First-principles data

Q: What does optPBE-vdW give for W2CuGa [Pmmm]?
A: The ΔHf is 0.3 eV atom⁻¹.

Task: estimate the DFT-LDA result for Mg3ZnSe4 [P-43m].
Answer: ΔHf -1.1 eV atom⁻¹

Task: estimate the r²SCAN result for HfZr2PtS8 [C2/m].
Answer: ΔHf -1.4 eV atom⁻¹

Q: What does PET-OMat-S+D3(BJ) (machine-learned potential) give for ScBr2I [C2/m]?
A: The ΔHf is -1.9 eV atom⁻¹.

Q: What does optB86b-vdW give for Ir2AuZn3 [Cmmm] (remark: doubtful: it includes the strain energy of another functional's geometry)?
A: The ΔHf is -0.2 eV atom⁻¹.

In the lab, SiAs2 (Pbam) shows a formation enthalpy of -11.1 kJ/mol (298 K, direct synthesis drop calorimetry).
Task: estimate the PET-OMAD-S (machine-learned potential) result for pyrite-type SiAs2 [Pa-3].
Answer: ΔHf 0.0 eV atom⁻¹

Q: What does SCAN give for Co2Al2Ge [P-3m1]?
A: The ΔHf is -0.4 eV atom⁻¹.

Task: estimate the r²SCAN result for Ag2HgSnS2Te2 [C2].
Answer: ΔHf -0.2 eV atom⁻¹

Q: What does r²SCAN give for BaMgAgBi [F-43m]?
A: The ΔHf is -0.3 eV atom⁻¹.

Task: estimate the r²SCAN result for TaNi2Cu [Pmmm].
Answer: ΔHf -0.1 eV atom⁻¹

Task: estimate the HSE result for HfTiN2S [I4mm].
Answer: ΔHf -1.6 eV atom⁻¹

Q: What does BEEF-vdW give for Zr3N [P6322]?
A: The ΔHf is -0.9 eV atom⁻¹.

Q: What does PET-OMAD-S+D3(BJ) (machine-learned potential) give for SbTeCl [P63mc]?
A: The ΔHf is -0.5 eV atom⁻¹.

Q: What does PET-OMat-S (machine-learned potential) give for YZr2N3 [P-3m1]?
A: The ΔHf is -1.8 eV atom⁻¹.

Task: estimate the OFR2 result for Rh2PtCuAl4 [R-3m].
Answer: ΔHf -0.8 eV atom⁻¹

Task: estimate the N12 result for Rb3BrI2 [P-3m1].
Answer: ΔHf -1.5 eV atom⁻¹